[r²SCAN] Co₃RuSb₈ (#10): formation energy per atom = -0.12 eV/atom
[r2SCAN+U+rVV10] Cl₃I₃W₂ (#189): formation energy per atom = -0.56 eV/atom
[GGA-PBE] BaBiF₅ (#15): formation energy per atom = -3.07 eV/atom
[r²SCAN] Cl₄Cu₃ (#14): formation energy per atom = -0.66 eV/atom
[r2SCAN+rVV10] AuPtRbSe₂ (#63): formation energy per atom = -0.62 eV/atom
[r2SCANh] Fr2SiS3 (C2/m): formation energy per atom = -1.31 eV/atom
[r2SCAN+U] layered lithium cobalt oxide (#166), spin-unpolarized: formation energy per atom = -1.70 eV/atom; vs experiment: LiCoO2 (R-3m): formation enthalpy = -1.761 eV/atom (powder, 300 K)
[r²SCAN] LaGe3 (R-3m): formation energy per atom = -0.47 eV/atom